AlSc3N4 in C2/m, neutral nitrogen vacancy (next to 1 Al and 5 Sc), 32 atoms per supercell, pure elements as reference
functional: WC
remark: doubtful: it includes the strain energy of another functional's geometry
energy of formation: 4.1 eV

TaTiSi2 in R-3m, neutral tantalum-on-titanium antisite, 28 atoms per supercell, pure elements as reference
functional: MACE-MPA-0 (machine-learned potential)
energy of formation: 0.8 eV

Mg2Cd2Se3Te in P3m1, (11-20) surface, 11.0 Å film
functional: DFT-PBE
VBM depth below vacuum: 5.8 eV

AlGaIn4N6 in Cm
functional: MACE-MPA-0 (machine-learned potential)
remark: without LO-TO splitting
ω_max(Γ): 631 1/cm

vanadium(III) fluoride (VF3) in R-3c
functional: rSCAN
magnetization M: 0.5 μ_B/atom

AlGaInP3 in Cm, neutral phosphorus vacancy (next to 1 Al, 1 Ga and 2 In), biaxial ε∥ = +1.6%, (100) plane in the ordered lattice's basis, cell size 36 atoms, μi at pure-element values
functional: DFT (LDA)
remark: doubtful: it includes the strain energy of another functional's geometry
energy of formation: 3.2 eV

Pt3Sc2Si2(010) surface in Pbam, 4.3 Å slab
functional: DFT-PBE
remark: doubtful: it includes the strain energy of another functional's geometry
surface formation energy: 1.9 J/m2

Li3As in P6/mmm
functional: PBE+D3(BJ)
volume per atom: 21 Å3/atom
experiment: Li3As (P63/mmc): volume 16.27 Å³/atom (diffraction)

BiSbSTe2 in Pm
functional: DFT-PBEsol
remark: doubtful: the gap is so narrow that the bands may be inverted
conduction-band effective mass: 0.14 m_0

Sn2ZrHfBa4O12 in I4/mmm
functional: optB88-vdW
remark: doubtful
hole conductivity effective mass (directional harmonic mean): 1.288 m_0

CdCl2-type cobalt(II) chloride in R-3m, 2D form, layer count 2
functional: vdW-DF-cx
work function Φ: 6.1 eV

SiAl2(10-10) surface in P-3m1, 12.3 Å slab
functional: DFT-PBE
work function Φ: 4.2 eV

β-silver telluride(010) surface in P2_1/c, 6.8 Å slab
functional: DFT-PBE
nearest-neighbor distance averaged over all atoms: 2.759 Å
distance between the top and bottom atomic planes of the slab: 6.011 Å
separation of the closest pair of atoms: 2.722 Å

tin monosulfide (SnS) in Pnma
functional: MS2
remark: doubtful: it includes the strain energy of another functional's geometry
ΔHf: -0.5 eV/atom
experiment: formation enthalpy -100 kJ/mol (298 K)

Zr4C3N(11-20) surface in R-3m, 6.6 Å slab
functional: DFT-PBE
near-Fermi-level density of states (DOS, window half-width ≈ 0.2 eV): 0.365 states/eV per atom

Sc4YN5(001) surface in I4/m, 4.6 Å slab
functional: DFT (LDA)
remark: doubtful: it includes the strain energy of another functional's geometry
surface formation energy: 1.4 J/m2

InIrLi2 in F-43m, neutral indium vacancy, 32-site supercell
functional: DFT-PBEsol
mean radial displacement of the defect's first coordination shell (positive outward): -0.350 Å
greatest distance moved by any host atom: 0.802 Å

VTaH(010) surface in Fdd2, 9.1 Å slab
functional: DFT (LDA)
near-Fermi-level density of states (DOS, window half-width ≈ 0.2 eV): 0.690 states/eV per atom

Ni2GaSb in Pmn21, (100) surface, 3.7 Å film
functional: DFT-PBEsol
work function Φ: 4.5 eV

SnSSe in I4_1md, bismuth replacing tin, 1/8 substitution
functional: DFT-r2SCAN
cell parameter a: 7.593 Å
c-axis lattice parameter: 10.78 Å
average distance from the impurity site to the 6 nearest atoms: 2.806 Å
change in average atomic volume: 1.772 %

laurionite-type HPbOBr(100) surface, 3.6 Å slab
functional: DFT (LDA)
CBM depth below vacuum: 3.7 eV

AlGaInLuO6 in Cm
functional: DFT-r2SCAN
conduction-band effective mass: 0.32 m_0

PtTe in R-3m
functional: DFT-PBE
near-Fermi-level density of states (DOS, window half-width ≈ 0.4 eV): 0.468 states/eV per atom

Zn2CdO3 in P6_3mc, neutral cadmium vacancy, 36-site supercell
functional: DFT-PBEsol
mean radial displacement of the defect's first coordination shell (positive outward): 0.026 Å
greatest distance moved by any host atom: 0.223 Å